Simulation summary

Compound  Space group  System  measured  Theory  Result
UNi2Si2  I4/mmm  -  band gap = 0 eV (ThCr2Si2 type, a metal, no gap)  GGA-PBE  calculated bandgap 0.0 eV
AgLaO₂  P6₃/mmc  -  -  r2SCAN meta-GGA  conduction-band effective mass 0.83 m_e
thortveitite-type Cd₂As₂O₇  C2/m  -  -  GGA-PBE  theoretical density 5.12 g/cm^3; energy relative to competing phases 5 meV/atom; atomization energy per atom 3.89 eV/atom
Nb5Ni4As4  I4/m  -  -  GGA-PBE  modulus of rigidity 83 GPa; Young's modulus 218 GPa
Na₂TeI₆  R3̄  -  -  G₀W₀@r2SCAN (with r2SCAN's spin-orbit coupling added)  calculated G0W0+SOC direct band gap 2.91 eV; calculated minimum direct gap minus fundamental gap from G0W0 with spin-orbit coupling 0.14 eV
Mn₂Sc  Cmcm  -  -  r2SCAN meta-GGA  volume per atom 17 A^3/atom
Nb₃MnO₆  Immm  -  volume = 11.77 Å³/atom (298 K, diffraction)  r2SCAN meta-GGA  volume per atom 12 A^3/atom
Mg3OI4  Ima2  -  -  GGA-PBE  net magnetic moment μ 0.0 Bohr magnetons per atom
NiMn2WO6  R3  transition: Néel  -  r2SCAN+U fit to orders  θCW (fit to energies of magnetic configurations) -137 K
O'3-NaNiO2  C2/m  -  -  HSE06+D3  net magnetic moment μ 0.2 Bohr magnetons per atom
Na(NH3)BH4  Cc  -  -  r2SCAN meta-GGA  theoretical density 0.94 g/cm^3; energy relative to competing phases 19 meV/atom; atomization energy per atom 3.19 eV/atom
Ru₂RbO₅F  I4̄m2  -  -  r2SCAN meta-GGA  volume per atom 15 A^3/atom
W₂Ti₂N₃  R3̄m  -  -  r2SCAN meta-GGA  calculated bandgap 0.0 eV
Zr₅Sb₃  P6₃/mcm  -  -  r2SCAN meta-GGA  maximum magnetic moment on an individual atom 0.21 μB; magnetic polarization J 0.08 T; absolute spin polarisation at the Fermi level 21 %; energy of the lowest non-ferromagnetic order relative to the ferromagnetic state 1 meV per magnetic atom
Li₂CN₂  P4₂/mnm  -  -  HSE06 hybrid DFT  calculated smallest direct band-gap energy Eg,dir 6.56 eV
Sr₃AsTe₂  P6₃/mcm  -  -  GGA-PBE  volume per atom 36 A^3/atom
alpha-Eu₂GeS₄  -  -  -  GGA-PBE  ΔEf -1.4 eV/atom
Be₂Ni  Fddd  -  -  r2SCAN meta-GGA  net magnetic moment μ 0.0 Bohr magnetons per atom
Si₃N₂H₃Cl₁₁  P3  -  -  r2SCAN+D4  ΔEf -1.1 eV/atom
RbVSe2  P-1  -  -  r2SCAN+rVV10  ΔEf -1.1 eV/atom
NbCrOF₅  P1  -  -  r2SCAN+U  theoretical density 3.48 g/cm^3; energy relative to competing phases 17 meV/atom
MgMnH₂F₆  P2₁/c  -  -  r2SCAN+U  modulus of rigidity 23 GPa; Young's modulus 48 GPa
VPb₂O₂F₅  P1̄  -  -  GGA-PBE  net magnetic moment μ 0.0 Bohr magnetons per atom
Bi₂SnCd₂  P3̄m1  -  -  r2SCAN meta-GGA  theoretical density 6.96 g/cm^3; energy relative to competing phases 70 meV/atom; atomization energy per atom 1.92 eV/atom; total DOS at the Fermi energy 0.18 per eV per atom